Calculated properties

Q: What does r2SCAN, harmonic give for tetragonal In2ZnLu in P4/mmm (element: Zn)?
A: The lowest optical phonon at Γ (negative if imaginary) by r2SCAN is 90 cm⁻¹, the highest phonon at Γ without the LO shift by r2SCAN is 156 cm⁻¹, the lowest phonon among the waves that double the cell (negative if imaginary) by r2SCAN is -11 cm⁻¹, the most imaginary phonon (negative, or 0 if there is none) by r2SCAN is -11 cm⁻¹ and the top of the phonon spectrum by r2SCAN is 181 cm⁻¹.

Task: estimate the r²SCAN result for LiIr in R3m.
Answer: formation energy -0.26 eV/atom

Task: estimate the r²SCAN result for hexagonal Hg2Yb in P6/mmm.
Answer: density 13.08 g/cm³, energy above competing phases -9 meV/atom, cohesive energy 1.50 eV/atom and states at Fermi level 0.73 per eV per atom

Q: What does r²SCAN give for LiRh2Al in Fm-3m?
A: The formation energy is -0.69 eV/atom.

Task: estimate the PBEsol with the coupling to phonons result for tetragonal Al2ZrSi in I4/mmm.
Answer: Sommerfeld coefficient γ 6.51 mJ/(mol K²)

Task: estimate the r2SCAN+rVV10 result for monoclinic Sr2GeSe4 in P2_1.
Answer: volume 28.4 Å³/atom
Experimentally, Sr2GeSe4 (Ama2) has a volume of 28.70 Å³/atom (diffraction).

Q: What does r2SCAN+rVV10 give for Pb2ThSi2O8 in R-3m (remark: without LO-TO splitting)?
A: The highest zone-center phonon is 956 cm-1.

Q: What does PBEsol give for MoPt2-type Pt2W?
A: The volume is 15.0 Å³/atom.

Q: What does derived from r2SCAN and from harmonic phonons (PBEsol) give for TaN in P-62m?
A: The harmonic heat capacity per volume at 298 K by PBEsol is 2.61 MJ/(m³·K).

Task: estimate the r²SCAN result for La2CO in R-3m.
Answer: formation energy -1.59 eV/atom

Task: estimate the r²SCAN result for monoclinic KSb3O5 in P2_1/c.
Answer: static dielectric constant 11.7

Q: What does r²SCAN give for orthorhombic ScBeKTe3 in Cmcm?
A: The electronic permittivity is 6.80, the lowest optical vibration is 35 cm⁻¹, the highest vibration at Γ, with the longitudinal shift is 437 cm⁻¹, the largest principal refractive index is 2.84 and the largest principal Born charge of Sc is 4.89 e.

Q: What does HSE06 give for AlSb?
A: The calculated least direct gap is 2.24 eV.
As measured, it has a smallest direct gap of 2.22 eV (300 K).

Q: What does PBE give for epsilon1-Cu3Ge?
A: The density is 8.48 g/cm³, the energy above competing phases is -3 meV/atom, the cohesive energy is 3.58 eV/atom and the states at Fermi level is 0.28 per eV per atom.

Q: What does r2SCAN+rVV10 give for orthorhombic MgSrH2F2 in Cmc2_1?
A: The volume is 12.9 Å³/atom.

Q: What does r²SCAN give for hexagonal GaHoO3 in P6_3cm?
A: The static dielectric constant is 12.1.